β-pyrochlore RbOs2O6: theory against experiment

Debye temperature: expt.: 186 K (β-pyrochlore); 230 K (beta-pyrochlore, powder, 1 K, calorimetric, specific heat) | calculated: r2SCAN 466 K; LDA 474 K; MS2 473 K; BLYP 450 K; PBE 461 K; rev-vdW-DF2 462 K; vdW-DF3-opt2 463 K; revPBE+D3 463 K; rVV10 449 K; vdW-DF-cx 466 K; PBEsol 469 K; optB86b-vdW 464 K; revPBE 457 K; PBE+D3 464 K
Volume: expt.: 14.37 Å³/atom (300 K, diffraction); 14.34 Å³/atom (2 K, diffraction) | calculated: r²SCAN+D4 14.29 Å³/atom; HSE06 14.32 Å³/atom; revPBE 15.02 Å³/atom; PET-OMAD-S (machine-learned potential) 14.35 Å³/atom; r²SCAN0 14.13 Å³/atom; revPBE+D3 14.66 Å³/atom; BEEF-vdW 14.93 Å³/atom; PBE 14.77 Å³/atom; PBE0 14.3 Å³/atom; B3LYP 14.68 Å³/atom; PBEsol 14.34 Å³/atom; r2SCAN 14.36 Å³/atom; LAK 14.68 Å³/atom; LDA 13.99 Å³/atom
Band gap: expt.: 0 eV (a metal, no gap) | calculated: r2SCAN 0.00 eV; PBEsol 0.00 eV; AM05 0.00 eV; optB88-vdW 0.00 eV; LDA 0.00 eV; r²SCAN+D4 0.00 eV; HSE06 0.00 eV; revPBE+D3 0.00 eV; WC 0.00 eV; vdW-DF-cx 0.00 eV; PBE 0.00 eV; revTPSS 0.00 eV; PBE0 0.00 eV; vdW-DF2 0.00 eV
Lattice constant a: expt.: 10.114 Å (β-pyrochlore) | calculated: PBE 10.21 Å; PBE0 10.1 Å; r²SCANh 10.09 Å; r2SCAN 10.11 Å; LDA 10.02 Å; MS2 10.11 Å; vdW-DF-cx 10.13 Å; AM05 10.12 Å; revTPSS 10.18 Å; r²SCAN0 10.06 Å; HSE06 10.1 Å; vdW-DF3-opt2 10.14 Å; PBEsol 10.12 Å; r²SCAN+D4 10.1 Å